DFT results

Within DFT-PBEsol, ZrSe2 (space group Pbca) is found to have a computed lowest direct band-gap energy E_dir of 0.401 eV. When ZrSe2 (P-3m1) is measured, the smallest direct gap is 1.61 eV.
Al₂B₃N₅ (space group Imm2) (under biaxial strain of +1% in the (001) plane) was studied in TM, where its computed lowest direct band-gap energy E_dir equals 3.140 eV.
ordered MgS₀.₄Se₀.₆ (space group Imm2) was studied in TPSSh, where its computed lowest direct band-gap energy E_dir equals 3.614 eV.
InGa₂Al₂As₅ (space group I-4m2) (ε_[110] = -1.5%, uniaxial) was studied in MGGAC, where its computed lowest direct band-gap energy E_dir equals 1.871 eV.
Within DFT-HSE06, Ra₃SrSe₄ (space group Cmmm) (constrained to the Ra₃SrS₄ lattice) is found to have a computed lowest direct band-gap energy E_dir of 2.738 eV.
Ag₂CdGeTe₄ (space group I-42m) was studied in r²SCAN0, where its computed lowest direct band-gap energy E_dir equals 1.318 eV.
AsSAt (space group P2₁/m) was studied in HSE03, where its computed lowest direct band-gap energy E_dir equals 1.652 eV and its directional harmonic mean hole mass ⟨1/mh*⟩⁻¹ equals 0.544 m0.
Ga4BP5 (space group R3m) was studied in DD-RSH-CAM, where its computed lowest direct band-gap energy E_dir equals 1.435 eV.
ordered PtSe₀.₅S₀.₅ (space group Fmmm) (uniaxially strained by -2.25% along [100], zero transverse strain) was studied in DFT-HSE06, where its computed lowest direct band-gap energy E_dir equals 1.461 eV, its energy difference ΔE with respect to the unstrained lattice equals 6.336 meV per atom and its uniaxial stress σ (positive in tension) equals -4.554 GPa.
Within B3LYP, CdI2-type silicon disulfide (space group P-3m1) is found to have a computed lowest direct band-gap energy E_dir of 3.442 eV.
greenockite (cadmium sulphide) was studied in DFT-HSE06, where its computed lowest direct band-gap energy E_dir equals 2.151 eV. Experimentally, it has a band gap of 2.5 eV.
Within GW (G₀W₀@PBEsol), ordered Mg₀.₅Hg₀.₅S (space group C2/m) (constrained to the MgHgSe₂ lattice) is found to have a computed lowest direct band-gap energy E_dir of 2.863 eV.
Within DFT-HSE06, K2AlInTe4 (space group I-42m) is found to have a computed lowest direct band-gap energy E_dir of 2.265 eV, a directional harmonic mean hole mass ⟨1/mh*⟩⁻¹ of 0.625 m0, a shear modulus (VRH average) of 10.84 GPa, an aggregate Young's modulus Y (VRH) of 27.01 GPa, an elastic constant C11 of 28.38 GPa and an elastic constant C12 of 11.52 GPa.
Within PBEsol0, lime (CaO) (under biaxial strain of +2% in the (110) plane) is found to have a computed lowest direct band-gap energy E_dir of 6.334 eV, an energy difference ΔE with respect to the unstrained lattice of 8.561 meV per atom and a mean in-plane stress (negative in compression) of 4.933 GPa. When unstrained CaO (NaCl type, Fm-3m) is measured, the smallest direct gap is 6.88 eV (single crystal, 2 K, direct gap at X point).
Within HISS, InAu₂AsS₄ (space group P1) (under 6 GPa pressure) is found to have a computed lowest direct band-gap energy E_dir of 1.567 eV.
BaMgAsF (space group P4/nmm) was studied in TM, where its computed lowest direct band-gap energy E_dir equals 1.555 eV.
Within HSEsol, BVO₄ (space group I-4) is found to have a computed lowest direct band-gap energy E_dir of 4.683 eV.
Within mBJ, SiO₂ (silica) (space group Pnma) is found to have a computed lowest direct band-gap energy E_dir of 7.671 eV. Experiment gives SiO2 (P42/mnm) an optical gap of 8.75 eV (single crystal, 290 K, optical absorption threshold).
Li₂YInSeS₃ (space group Pm) was studied in M06-HF, where its computed lowest direct band-gap energy E_dir equals 7.052 eV.
Al₄PAs₂Sb (space group P-42m) (ε_[110] = +1.2%, uniaxial) was studied in DFT-r2SCAN, where its computed lowest direct band-gap energy E_dir equals 0.916 eV.
Within M06-SX, MgGa₄As₄Se (space group R3m) is found to have a computed lowest direct band-gap energy E_dir of 1.292 eV.
CuBS₂ (space group I-42d) (ε_[001] = +4.5%, uniaxial) was studied in DD-RSH-CAM, where its computed lowest direct band-gap energy E_dir equals 3.446 eV. Experimentally, CuBS2 (I-42d) has an optical gap of 3.61 eV (at an unstated temperature, by diffuse reflectance, on a powder).
Within DFT-PBEsol, CaInO₂Br (space group C2/m) is found to have a computed lowest direct band-gap energy E_dir of 2.826 eV.
Within PBE0, ordered Mg₀.₅Zn₀.₅O (space group P-3m1) (under 5 GPa pressure) is found to have a computed lowest direct band-gap energy E_dir of 4.607 eV. In the lab, Mg0.5Zn0.5O (alloy, P63mc) shows a band gap of 4.5 eV (film).
Bi₂Te₂O₇ (space group C2/m) (uniaxially strained by +2% along [100], zero transverse strain) was studied in LAK, where its computed lowest direct band-gap energy E_dir equals 3.589 eV.
Within HISS, KAg₂SbSe₄ (space group I-42m) (under biaxial strain of +1% in the (100) plane, other dimensions fixed) is found to have a computed lowest direct band-gap energy E_dir of 2.289 eV, an energy difference ΔE with respect to the unstrained lattice of 1.117 meV per atom and a mean in-plane stress (negative in compression) of 0.592 GPa.
Within DFT-PBEsol, anatase HfO2 (space group I41/amd) (+2% uniaxial strain along [001], other dimensions held) is found to have a computed lowest direct band-gap energy E_dir of 4.669 eV. When unstrained HfO2 (monoclinic, P21/c) is measured, the smallest direct gap is 5.61 eV (powder, 300 K, diffuse reflectance).
MgAgAsO₄ (space group Cmcm) was studied in r²SCAN+D3(BJ), where its computed lowest direct band-gap energy E_dir equals 2.504 eV.
B₂CSe (space group I-42d) (constrained to the B₂CS lattice) was studied in evGW0@r²SCAN, where its computed lowest direct band-gap energy E_dir equals 1.585 eV.
Within DFT-HSE06, ordered In₀.₂₅Ga₀.₇₅P (space group P3m1) is found to have a computed lowest direct band-gap energy E_dir of 1.682 eV.
AcCuOTe (space group P4/nmm) (under biaxial strain of +2% in the (001) plane, other dimensions fixed) was studied in TM, where its computed lowest direct band-gap energy E_dir equals 1.104 eV.
Within DD-RSH-CAM, H₃OI (space group R3m) (constrained to the H₃OBr lattice) is found to have a computed lowest direct band-gap energy E_dir of 6.623 eV.